formula  symmetry  system  functional  remark  cell volume per atom [Å3/atom]  lab value
AgPtF6  No. 148  P-1 starting geometry  GGA-PBEsol  -  13.8  -
GaHgCsF6  No. 149  -  r²SCAN  -  19.9  -
ZnAl2Fe9  No. 164  -  GGA-PBEsol  -  11.6  -
Co4YNaO8  No. 216  -1% biaxial strain parallel to (001)  r²SCAN  -  10.4  -
MnGaSn  I4/mmm  spins ferromagnetic  r²SCAN  doubtful  19.0  -
PbCuSc  No. 189  +0.8% biaxial strain parallel to (10-10)  r²SCAN  -  20.1  -
InZn2As2  No. 139  -  HSEsol+SOC  -  20.7  -
GaAlN2  No. 156  25% unlike-species pairs, P3m1 ordering  r²SCAN  -  10.9  -
C31H19N3  No. 9  -  rVV10  -  9.9  volume = 10.31 Å³/atom (102 K, diffraction)
Ti2ZrHfAs2  No. 65  -  GGA-PBEsol  -  17.0  -
Y2SbTe  No. 166  -  MACE-MPA-0 (machine-learned potential)  -  29.8  -
CdTe  No. 166  -  PET-OMat-S+D3(BJ) (machine-learned potential)  -  31.4  CdTe (F-43m): volume = 34.01 Å³/atom (diffraction)